Within MN15, Sr3SnS4 in Pm-3m is found to have a volume of 26.9 Å³ per atom.

Experiment gives YTaO4 (P2/c) at ambient pressure a volume of 12.22 Å³/atom (diffraction). Within r²SCAN, YTaO4 in P-4m2 (under 7.5 GPa pressure) is found to have a volume of 11.0 Å³ per atom.

Within PBEsol, Ta5Al in C2/m (under 3 GPa pressure) is found to have a volume of 17.2 Å³ per atom.

ordered Sb2S0.5Se1.5Te in R3m was studied in HSE06+D3, where its volume equals 28.2 Å³ per atom.

Within r²SCAN, ordered PbCd3Se3.5S0.5 in Cm is found to have a volume of 24.5 Å³ per atom.

Within TM, Nb2CrRu in Fm-3m is found to have a volume of 15.1 Å³ per atom.

Within PBEsol, Na2LiBi3ZrS8 in C2/m is found to have a volume of 23.5 Å³ per atom.

Within PBEsol, HfZrIrCo in F-43m (remark: not the ground state) is found to have a volume of 16.5 Å³ per atom.